DFT results

Sc5SiSe4 in I4/m
functional: AM05
remark: doubtful: it includes the strain energy of another functional's geometry
formation energy: -1.5 eV per atom

Mg4O7Zn3 in I4/mmm, tetragonal
functional: DFT (PBEsol)
formation energy: -2.2 eV per atom

Al2As2Ga2PSb in P1, triclinic
functional: r2SCAN meta-GGA
formation energy: -0.5 eV per atom

In2SeS, sheet
functional: r2SCAN meta-GGA
formation energy: -0.7 eV per atom

Au4LaMg2Zn in R-3m, rhombohedral
functional: DFT (PBEsol)
formation energy: -0.6 eV per atom

Cu3NiTi12 in I4/mmm, tetragonal
functional: PET-OMat-S (machine-learned potential)
formation energy: -0.1 eV per atom

AlNiS7Y3 in P6_3, hexagonal
functional: r2SCAN meta-GGA
formation energy: -1.9 eV per atom

Ag2Cr2TiSe6 in P-31m
functional: r2SCAN meta-GGA
remark: doubtful: it includes the strain energy of another functional's geometry
formation energy: -0.7 eV per atom

CoCu3Sc4 in P4/mmm, tetragonal
functional: SevenNet-l3i5 (machine-learned potential)
formation energy: -0.3 eV per atom

AgBGeO4 in I-4, tetragonal
functional: LAK
remark: doubtful: it includes the strain energy of another functional's geometry
formation energy: -1.8 eV per atom

MoSSe3W in P2/m, monoclinic
functional: rVV10
formation energy: -0.6 eV per atom

hexagonal SnTi3
functional: DFT-LDA
formation energy: -0.4 eV per atom

La6GaSn2 in P-62m
functional: PET-OMAD-S (machine-learned potential)
formation energy: -0.6 eV per atom

Ag3Mg4Rh2 in P-3m1, trigonal
functional: r2SCAN meta-GGA
formation energy: -0.3 eV per atom

GaInNa2Se4 in I-4, tetragonal
functional: BEEF-vdW
remark: doubtful: it includes the strain energy of another functional's geometry
formation energy: -0.8 eV per atom

Ge3Pb2Sn3 in C2, monoclinic
functional: r2SCAN meta-GGA
formation energy: 0.1 eV per atom

AsBiS3 in Pnma, orthorhombic
functional: DFT-LDA
formation energy: -0.3 eV per atom

Ag2As2Cs3K in Pm, monoclinic
functional: HSE06 hybrid DFT
formation energy: -0.4 eV per atom

Ca2Pd2Ge in C2/c
functional: r2SCAN meta-GGA
formation energy: -0.8 eV per atom

Se3Te3TiZr2 in Cm, monoclinic, nanosheet, 1 layer thick
functional: r2SCAN+D3(BJ)
formation energy: -1.1 eV per atom

SnTa in P2_13, cubic
functional: SevenNet-0 (machine-learned potential)
formation energy: 0.1 eV per atom

Mg5NbO6 in C2/m
functional: SevenNet-0 (machine-learned potential)
formation energy: -2.4 eV per atom

spinel cadmium aluminate in Fd-3m, cubic
functional: TPSS
remark: doubtful: it includes the strain energy of another functional's geometry
formation energy: -2.5 eV per atom
experiment: formation enthalpy = -1917 kJ/mol (298 K, Kubaschewski's thermochemical tables)

La4STe3 in R-3m, rhombohedral
functional: r2SCAN+rVV10
remark: doubtful: it includes the strain energy of another functional's geometry
formation energy: -2.0 eV per atom